Task: estimate the r2SCAN+rVV10 result for titanium telluride (Ti₇Te₈) [P3m1, No. 156] (remark: the magnetic order is undecided).
Answer: max. atomic moment 0.97 μ_B and abs((N_↑ − N_↓)/(N_↑ + N_↓)) at EF 0.00 %

Task: estimate the DFT (r2SCAN) result for CoMnFeCrN₄ [P4/nmm, No. 129].
Answer: max. atomic moment 3.35 μ_B, spontaneous magnetization 0.68 T, abs((N_↑ − N_↓)/(N_↑ + N_↓)) at EF 11 % and lowest energy among non-FM spin configurations, referenced to FM -84 meV per magnetic atom

Q: What does DFT (r2SCAN) give for barium iron telluride (BaFeTe₃) [C2, No. 5]?
A: The max. atomic moment is 3.24 μ_B, the spontaneous magnetization is 0.00 T and the lowest energy among non-FM spin configurations, referenced to FM is -69 meV per magnetic atom.

Task: estimate the DFT (r2SCAN) result for nickel titanium niobium nitride (NiTi₂NbN₅) [C2/m, No. 12].
Answer: max. atomic moment 1.44 μ_B and lowest energy among non-FM spin configurations, referenced to FM -21.1 meV per magnetic atom

Task: estimate the r2SCAN+U result for TiIrSiO₆ [P4₂nm, No. 102].
Answer: max. atomic moment 0.43 μ_B, spontaneous magnetization 0.00 T and lowest energy among non-FM spin configurations, referenced to FM -5 meV per magnetic atom

Task: estimate the r2SCAN+U result for NaV(SO₄)F₂ [P2₁/c, No. 14] (remark: the magnetic order is undecided).
Answer: max. atomic moment 1.55 μ_B, spontaneous magnetization 0.22 T and lowest energy among non-FM spin configurations, referenced to FM 0.0 meV per magnetic atom

Q: What does hybrid DFT (HSE06) give for lanthanum rhenium oxide (La₂Re₃O₉) [I23, No. 197]?
A: The max. atomic moment is 0.83 μ_B and the spontaneous magnetization is 0.00 T.

Task: estimate the DFT (r2SCAN) result for MgRu [P4/mmm] (remark: the magnetic order is undecided).
Answer: max. atomic moment 1.38 μ_B, spontaneous magnetization 0.00 T, abs((N_↑ − N_↓)/(N_↑ + N_↓)) at EF 0.00 % and lowest energy among non-FM spin configurations, referenced to FM -3 meV per magnetic atom

Task: estimate the DFT (r2SCAN) result for manganese beryllium arsenide (Mn₂BeAs₂) [P4₂/nmc, No. 137].
Answer: max. atomic moment 3.87 μ_B, spontaneous magnetization 0.00 T and lowest energy among non-FM spin configurations, referenced to FM -432 meV per magnetic atom

Task: estimate the DFT (r2SCAN) result for lanthanum oxide (La₃O₄) [P3̄m1, No. 164].
Answer: max. atomic moment 0.18 μ_B, spontaneous magnetization 0.00 T, abs((N_↑ − N_↓)/(N_↑ + N_↓)) at EF 0.00 % and lowest energy among non-FM spin configurations, referenced to FM -5.7 meV per magnetic atom

Task: estimate the r2SCAN+U result for barium manganese tantalum oxide (Ba₃MnTa₂O₉) [P3̄m1, No. 164].
Answer: max. atomic moment 4.25 μ_B, spontaneous magnetization 0.00 T and lowest energy among non-FM spin configurations, referenced to FM -3 meV per magnetic atom

Task: estimate the DFT (r2SCAN) result for GdInO2 [P3m1] (remark: the magnetic order is undecided).
Answer: max. atomic moment 6.85 μ_B

Q: What does DFT (r2SCAN) give for the Mn-Co-Ga compound Mn₂Co₃Ga [P6₃/mmc, No. 194]?
A: The max. atomic moment is 3.84 μ_B, the spontaneous magnetization is 1.94 T, the abs((N_↑ − N_↓)/(N_↑ + N_↓)) at EF is 6 % and the lowest energy among non-FM spin configurations, referenced to FM is 57 meV per magnetic atom.

Q: What does r2SCAN+U give for lanthanum copper manganese oxide (La₃Cu₃MnO₇) [R3m, No. 160]?
A: The max. atomic moment is 3.97 μ_B, the spontaneous magnetization is 0.00 T and the lowest energy among non-FM spin configurations, referenced to FM is -20.5 meV per magnetic atom.

Task: estimate the r2SCAN+U result for Zn3CoO4 [Pmc21].
Answer: max. atomic moment 2.47 μ_B, spontaneous magnetization 0.00 T and lowest energy among non-FM spin configurations, referenced to FM -29 meV per magnetic atom

Task: estimate the hybrid DFT (HSE06) result for LiNi3O4 [Cmmm] (remark: the magnetic order is undecided).
Answer: max. atomic moment 1.68 μ_B, spontaneous magnetization 0.17 T and lowest energy among non-FM spin configurations, referenced to FM -76 meV per magnetic atom

Q: What does r2SCAN+U give for CuSiO₃ [Pmma, No. 51]?
A: The max. atomic moment is 0.74 μ_B, the spontaneous magnetization is 0.00 T and the lowest energy among non-FM spin configurations, referenced to FM is -2 meV per magnetic atom.

Q: What does r2SCAN+rVV10 give for FeIn₂Se₃S [R3m, No. 160] (remark: the magnetic order is undecided)?
A: The max. atomic moment is 3.46 μ_B and the spontaneous magnetization is 0.00 T.

Task: estimate the DFT (r2SCAN) result for the Co-Ni compound Co₃Ni [Pm3̄m, No. 221].
Answer: max. atomic moment 2.00 μ_B, spontaneous magnetization 1.71 T, abs((N_↑ − N_↓)/(N_↑ + N_↓)) at EF 66 % and lowest energy among non-FM spin configurations, referenced to FM 172 meV per magnetic atom

Q: What does DFT (r2SCAN) give for cobalt palladium germanide (CoPd₃Ge₂) [P6̄2m, No. 189]?
A: The max. atomic moment is 1.44 μ_B, the spontaneous magnetization is 0.00 T, the abs((N_↑ − N_↓)/(N_↑ + N_↓)) at EF is 0.00 % and the lowest energy among non-FM spin configurations, referenced to FM is -6 meV per magnetic atom.

Task: estimate the r2SCAN+U result for cesium silver cobalt fluoride (CsAgCoF₆) [P1̄, No. 2].
Answer: max. atomic moment 3.08 μ_B, spontaneous magnetization 0.00 T and lowest energy among non-FM spin configurations, referenced to FM -42 meV per magnetic atom

Task: estimate the r2SCAN+U result for iron indium gallium oxide (Fe₆In₇GaO₂₁) [Pm, No. 6].
Answer: max. atomic moment 3.88 μ_B, spontaneous magnetization 0.00 T and lowest energy among non-FM spin configurations, referenced to FM -171 meV per magnetic atom

Q: What does r2SCAN+U+rVV10 give for BiFe3O6 [C2/c]?
A: The max. atomic moment is 3.91 μ_B, the spontaneous magnetization is 0.00 T and the lowest energy among non-FM spin configurations, referenced to FM is -241.9 meV per magnetic atom.

Task: estimate the DFT (r2SCAN) result for Cu2Sb-type MnAlGe [P4/nmm, No. 129].
Answer: max. atomic moment 2.56 μ_B, spontaneous magnetization 0.62 T, abs((N_↑ − N_↓)/(N_↑ + N_↓)) at EF 45 % and lowest energy among non-FM spin configurations, referenced to FM 24 meV per magnetic atom
As measured, it has an ordered moment of 1.4 μB (powder, for Mn, neutron diffraction) and a saturation magnetisation of 0.369 T (tetragonal, single crystal, 298 K, magnetization curves).